Calculated properties

compound, space group, system, observed, method, remark, result
Cu2Na2Te4Zr, "C2/m, No. 12", -, -, HLE17, -, DOS near EF (about ±0.2 eV) 0.114 states/eV per atom
Au2CaSn2, "P2_1/m, No. 11", -, -, GGA-PBEsol, doubtful, DOS near EF (about ±0.2 eV) 0.325 states/eV per atom
Ni4PbSc, "Cmmm, No. 65", -, -, r²SCAN, -, DOS near EF (about ±0.2 eV) 0.881 states/eV per atom
AlGeW4, "I422, No. 97", -, -, WC, -, DOS near EF (about ±0.2 eV) 0.630 states/eV per atom
Al3MgZn2, "Cmmm, No. 65", lattice parameters set to MgZn2Ga3 values, -, OFR2, -, DOS near EF (about ±0.2 eV) 0.352 states/eV per atom
AuInTe4, "C2/m, No. 12", "under biaxial strain of +3% in the (001) plane, other dimensions fixed", -, GGA-PBEsol, -, DOS near EF (about ±0.2 eV) 0.539 states/eV per atom; E_strained − E_unstrained 20.60 meV/atom; mean in-plane stress σ∥ (positive = tensile) 3.559 GPa
Rh2PtCu2Al3, Cmm2, -, -, DFT-LDA, -, DOS near EF (about ±0.2 eV) 0.357 states/eV per atom
Pt5Zn, "P4/mmm, No. 123", -, -, HSE, -, DOS near EF (about ±0.2 eV) 0.857 states/eV per atom
CMgZr3, "Pm-3m, No. 221", -, -, TM, -, DOS near EF (about ±0.2 eV) 0.523 states/eV per atom
Au3Si, "Pmm2, No. 25", -, -, HISS, -, DOS near EF (about ±0.2 eV) 0.238 states/eV per atom; average electron speed at the Fermi level 11.89 10⁵ m/s
BFe, "Cmcm, No. 63", -, "BFe (Pnma): ordered moment = 1.1 μB (for Fe, 4 K, magnetisation)", r²SCAN, -, DOS near EF (about ±0.2 eV) 0.469 states/eV per atom; average electron speed at the Fermi level 3.893 10⁵ m/s; near-EF spin polarization -48.55 %; maximum local spin moment 2.041 Bohr magnetons
Br6NiRa, "R-3m, No. 166", -, -, optB86b-vdW, -, DOS near EF (about ±0.2 eV) 0.459 states/eV per atom
BiPSc2, "P6_3/mmc, No. 194", +1% (11-20) biaxial strain, -, DFT-LDA, doubtful: it relaxed to a cell whose proportions differ from the given one's by over 8%, DOS near EF (about ±0.2 eV) 0.666 states/eV per atom; E_strained − E_unstrained 1.059 meV/atom; mean in-plane stress σ∥ (positive = tensile) 0.857 GPa
TaW, "Fd-3m, No. 227", lattice parameters set to WMo values, -, DFT-LDA, -, DOS near EF (about ±0.2 eV) 0.592 states/eV per atom
Mo2TaW, "Cmmm, No. 65", -, -, optPBE-vdW, -, DOS near EF (about ±0.2 eV) 0.448 states/eV per atom; average electron speed at the Fermi level 7.124 10⁵ m/s
Heusler Co2GaMn, "Fm-3m, No. 225", "under biaxial strain of +2% in the (111) plane, other dimensions fixed", "unstrained Co2GaMn (L21, Fm-3m): ordered moment = 3 μB (for Mn)", vdW-DF-cx, -, DOS near EF (about ±0.2 eV) 0.645 states/eV per atom; average electron speed at the Fermi level 1.824 10⁵ m/s; near-EF spin polarization 64.91 %; maximum local spin moment 2.768 Bohr magnetons
Ti2NbIn, P4/mmm, -, -, WC, -, DOS near EF (about ±0.2 eV) 0.995 states/eV per atom; average electron speed at the Fermi level 3.225 10⁵ m/s
BGa2InSb4, "R3m, No. 160", -, -, r²SCAN, -, DOS near EF (about ±0.2 eV) 0.059 states/eV per atom
AgRh3, "Cmmm, No. 65", -, -, HSE, -, DOS near EF (about ±0.2 eV) 0.902 states/eV per atom; average electron speed at the Fermi level 4.802 10⁵ m/s
PdSbSr, "P-6m2, No. 187", -, -, HSE, -, DOS near EF (about ±0.2 eV) 0.490 states/eV per atom; average electron speed at the Fermi level 6.039 10⁵ m/s
B1 CCr, -, "under biaxial strain of +1.6% in the (110) plane, other dimensions fixed", -, HSE, -, DOS near EF (about ±0.2 eV) 0.136 states/eV per atom; near-EF spin polarization 52.86 %; maximum local spin moment 2.279 Bohr magnetons; E_strained − E_unstrained 5.384 meV/atom; mean in-plane stress σ∥ (positive = tensile) 6.865 GPa
ScTe, "P4/nmm, No. 129", -, -, WC, -, DOS near EF (about ±0.2 eV) 0.665 states/eV per atom; average electron speed at the Fermi level 3.677 10⁵ m/s
AgLaNi4, "F-43m, No. 216", -, -, GGA-PBEsol, doubtful, DOS near EF (about ±0.2 eV) 1.082 states/eV per atom
AsB2N, "R3m, No. 160", -, -, rVV10, -, DOS near EF (about ±0.2 eV) 0.062 states/eV per atom